Calculated properties

TeO2 (tellurium dioxide) in P212121
functional: DFT (r2SCAN)
computed energy band gap: 3.31 eV
measured: TeO2 (P41212): optical gap 3.69 eV (from a Tauc plot for an indirect gap, at room temperature, by diffuse reflectance, on a powder)

ReSTe in F-43m, +3% shear strain between [001] and [110]
functional: DFT (PBE)
computed energy band gap: 0.00 eV

AuGaF4 in Cmmm
functional: r2SCAN+D3(BJ)
average volume per atom: 14.6 A^3/atom

Mg3HgSTe3 in Pmm2, -1% axial strain in the [100] direction
functional: PBE0+D3(BJ)-ATM
computed energy band gap: 2.61 eV

Ta2Nb2AsP3 in C2, +2% uniaxial deformation along [100], cell otherwise fixed
functional: DFT (r2SCAN)
computed energy band gap: 0.00 eV

TaNbSe5 in P2/m
functional: DFT-LDA
remark: doubtful: it includes the strain energy of another functional's geometry
E_f: -0.35 eV/atom

InBAl4N6 in P3m1
functional: DFT (PBEsol)
crystallographic density Dx: 4.179 g/cc
average distance from each atom to its closest neighbor: 1.829 angstrom
lattice parameter a: 3.101 angstrom
unit-cell edge length c: 15.16 angstrom
mean distance between the boron site and the 4 closest atoms: 1.772 angstrom

Fe3Ni5Pt8 in Amm2
functional: EAM (force field)
remark: without LO-TO splitting
top zone-centre optical mode: 242 cm-1